Simulation summary

Q: What does PBEsol give for the (11-20) surface of Ti2C [R-3m] (7.6 Å film)?
A: The work function is 3.15 eV.

Q: What does r2SCAN give for the (110) facet of Al2CuRu [No. 67] (6.4 Å thick)?
A: The work function is 4.74 eV.

Task: estimate the r2SCAN result for the (11-20) facet of AlAg [No. 187] (8.9 Å thick).
Answer: work function 4.14 eV

Q: What does LDA give for the (001) facet of orthorhombic PtSi [No. 62] (14.8 Å thick)?
A: The work function is 4.95 eV.
In the lab, PtSi (Pnma) shows a work function of 4.97 eV.

Task: estimate the r2SCAN result for the (110) facet of Heusler SnNi2Li (6.4 Å thick).
Answer: work function 4.14 eV

Q: What does PBE give for a (100)-oriented film of WP (~9 Å thick)?
A: The work function is 4.94 eV.

Q: What does PBEsol give for the (11-20) surface of WC-type NbN [P-6m2] (10.3 Å film)?
A: The work function is 4.12 eV.
Experiment gives NbN (phase not stated) a work function of 3.92 eV.

Q: What does PBE give for the (100) surface of Co2NiAl [I4/mmm] (3.5 Å film)?
A: The work function is 4.45 eV.

Q: What does PBEsol give for the (110) facet of B2 AlNi (6.1 Å thick)?
A: The work function is 4.81 eV.
In experiments on it, the work function is 4.8 eV (single crystal, (110) face).

Task: estimate the r2SCAN result for the (11-20) facet of NiTiSi4 [No. 166] (7.3 Å thick).
Answer: work function 4.62 eV

Task: estimate the PBEsol result for the (11-20) facet of CuIr [No. 187] (5.3 Å thick).
Answer: work function 5.16 eV

Q: What does rev-vdW-DF2 give for a sheet of Fe2PCl [P4mm] (1 layer) (remark: doubtful)?
A: The work function is 4.91 eV.

Task: estimate the PBEsol result for the (111) facet of Cu3Au-type Ni3Mn (6.1 Å thick).
Answer: work function 4.99 eV

Q: What does PBE+SOC give for the (111) facet of Cu3Au-type Ir3Zr (9.2 Å thick)?
A: The work function is 4.63 eV.

Q: What does PBEsol give for the (110) facet of face-centered cubic Pt (7.0 Å thick)?
A: The work function is 5.22 eV.
In experiments on it, the work function is 5.84 eV (single crystal, (110) face, field emission).

Task: estimate the PBE result for a (001) film of Mo (about 8 Å thick, with Ta for the outermost Mo).
Answer: work function 4.03 eV

Q: What does PBE give for the (110) facet of Ru2TiTa [No. 123] (8.8 Å thick)?
A: The work function is 4.55 eV.

Task: estimate the PBE result for a (100) film of IrCoGeSi (about 14 Å thick (on the ordered crystal's own axes), with Ta for the outermost Ge).
Answer: work function 4.07 eV

Task: estimate the PBEsol result for a (10-10)-oriented film of PtTe (around 7 angstroms thick, outermost tellurium swapped out for sulfur).
Answer: work function 5.54 eV

Task: estimate the PBEsol result for the (010) surface of WMoC [Pna21] (12.2 Å film).
Answer: work function 4.30 eV

Task: estimate the PBEsol result for the (11-20) surface of La2CoNi [R3m] (8.1 Å film) (remark: doubtful: the cell's symmetry or starting geometry may have kept it from a lower structure).
Answer: work function 2.23 eV

Q: What does LDA give for the (100) facet of NiCuBaAs2 [No. 119] (6.3 Å thick)?
A: The work function is 3.86 eV.

Task: estimate the PBEsol result for the (10-10) surface of Ti4Al2CN [P-3m1] (10.4 Å film).
Answer: work function 3.80 eV

Task: estimate the PBEsol result for the (10-11) facet of Ni3Fe2 [No. 166] (6.4 Å thick).
Answer: work function 4.67 eV